formula & symmetry & case & experiment & theory & remark & result \\
\hline
TiIn3O6 & R3 & - & - & DFT-PBEsol & - & a-axis lattice constant 5.456 Å; lattice parameter c 14.28 Å; density 6.608 g/cm^3; average nearest-neighbor distance ⟨dNN⟩ 2.052 Å; distance from indium to the closest atom in its first coordination shell 2.127 Å; d_max from In to its first coordination shell 2.331 Å \\
Zn7S4Se3 & R3m, rhombohedral & +0.8% biaxial strain in the (0001) plane & - & DFT-PBEsol & - & me* 0.13 m₀ \\
germanium(II) sulfide & - & nanosheet & - & PET-OMat-S (machine-learned potential) & - & average two-dimensional elastic modulus E2D 52.34 N/m \\
Mn-Co-Pt-Ni compound MnCoPt3Ni3 & P-4m2, tetragonal & - & - & PW91 & - & magnetic moment per atom 1.09 Bohr magnetons per atom \\
TiLi2Al & Fm-3m & - & - & PET-OMat-S (machine-learned potential) & - & lowest zone-center optical phonon frequency (negative if imaginary) 225.8 cm^-1 \\
titanium tungsten silicide (TiWSi) & P3m1, trigonal & - & - & DFT-r2SCAN & - & density of states within about 0.2 eV of the Fermi energy 0.471 states/eV per atom; average Fermi velocity 2.382 10⁵ m/s \\
ε-ZrH2 & I4/mmm & - & volume 9.09 Å³/atom (diffraction) & DFT (LDA) & - & volume 8.7 Å³ per atom \\
MgP2TiSe6 & C2, monoclinic & - & - & r2SCAN+D3(BJ) & not the ground state & magnetic moment per atom 0.19 Bohr magnetons per atom \\
Ge4Si & C2/m & - & - & GFN1-xTB (tight binding) & - & volume 23.8 Å³ per atom \\
molybdenum rhenium sulfide (Mo3ReS8) & Pmm2, orthorhombic & - & - & optB86b-vdW & - & density of states within about 0.4 eV of the Fermi energy 0.241 states/eV per atom \\
tin hafnium oxide (SnHfO4) & P-42_1m, tetragonal & +3% uniaxial strain along [110], other dimensions held & - & HSE06@PBE & - & computed band gap 4.14 eV \\
calcite-type aluminium orthoborate & R-3c, rhombohedral & - & volume 7.91 Å³/atom (diffraction) & DFT-r2SCAN & - & volume 7.9 Å³ per atom \\
tin tungsten oxide (SnWO5) & Pmn2_1, orthorhombic & +2.4% uniaxial strain along [001] & - & DFT-PBE & - & me* 0.68 m₀ \\
vanadium(IV) oxide & Pmc2_1, orthorhombic & +1.5% biaxial strain in the (001) plane & - & DFT-PBE & not the ground state & d_max from V to its first coordination shell 2.063 Å; relative change in the (001) interplanar spacing -1.976 % \\
indium gold aluminum phosphide (InAuAl2P4) & Pmm2, orthorhombic & -2.4% uniaxial strain along [010], other dimensions held & - & MACE-MPA-0 (machine-learned potential) & - & strain energy per atom 4.557 meV per atom; axial stress under uniaxial loading (tensile positive) -2.767 GPa \\
Ruddlesden-Popper dibarium stannate & I4/mmm, tetragonal & -1.5% biaxial strain in the (001) plane & - & DFT-r2SCAN & - & computed lowest direct bandgap 3.763 eV \\
corundum divanadium trioxide & R-3c, rhombohedral & +1.5% shear strain between [0001] and [1-100] & - & CHGNet 0.3.0 (machine-learned potential) & doubtful: it relaxed to a cell whose proportions differ from the given one's by over 8% & strain energy per atom 0.129 meV per atom; shear stress τ 0.229 GPa \\
ZnHfO3 & Cm & - & - & DFT-PBE & - & me* 0.38 m₀ \\
SnZnSeTe & Pm, monoclinic & - & - & RPBE & doubtful: it includes the strain energy of another functional's geometry & enthalpy of formation -0.33 eV/atom \\
Mn-Fe-Ni compound MnFe2Ni2 & P4/mmm, tetragonal & -0.75% uniaxial strain along [001] & - & MEAM (force field) & - & strain energy per atom 0.355 meV per atom; axial stress under uniaxial loading (tensile positive) -1.287 GPa \\
indium gallium selenide (InGaSe3) & P6_3/mmc, hexagonal & on the lattice of InGaS3 & - & DFT-r2SCAN & doubtful & density of states within about 0.2 eV of the Fermi energy 0.010 states/eV per atom \\
Sc3InAlN5 & Cm & +3.6% biaxial strain in the (100) plane & - & DFT-PBEsol & - & me* 0.51 m₀ \\
BAl3Sb4 & Amm2, orthorhombic & - & - & PET-MAD-S 1.6 (machine-learned potential) & without LO-TO splitting & ω_max(Γ) 467 cm^-1 \\
lithium metatantalate & Cmcm, orthorhombic & -3% biaxial strain in the (100) plane & - & optB88-vdW & without LO-TO splitting & ω_max(Γ) 904 cm^-1 \\
Ga2PAs & Pmn21 & +2% biaxial strain in the (001) plane, other dimensions held & unstrained GaP0.5As0.5 (alloy, F-43m): band gap 2.05 eV & DFT-r2SCAN & - & computed band gap 1.25 eV \\
Cs2HfBr3I3 & R3m, rhombohedral & - & - & WC & doubtful: it includes the strain energy of another functional's geometry & enthalpy of formation -1.64 eV/atom \\
vanadium oxymonochloride & - & nanosheet, +2.4% biaxial strain in its plane & - & DFT (LDA) & - & magnetic moment per atom 0.66 Bohr magnetons per atom \\
yttrium scandium indium nitride (YSc2In3N6) & P4mm, tetragonal & P4mm order with 0% unlike pairs & - & DFT-PBEsol & - & E_rel (reference: P4mm ordering, 40% unlike pairs) -8.962 meV per atom \\
ruthenium cobalt silicide (RuCo3Si8) & C2/m, monoclinic & - & - & DFT-r2SCAN & - & density of states within about 0.4 eV of the Fermi energy 0.381 states/eV per atom \\
lithium auride & R-3m, rhombohedral & - & - & PET-MAD-S 1.6 (machine-learned potential) & - & ΔE (vs. P2/m phase) 60.13 meV per atom \\
lanthanum scandium aluminum oxide (La3ScAl2O9) & P4/mmm, tetragonal & - & - & DFT-PBEsol & - & computed lowest direct bandgap 2.895 eV \\
SnHf2SiO8 & Imm2, orthorhombic & - & - & PET-OMat-S (machine-learned potential) & - & bulk modulus B0 202 GPa \\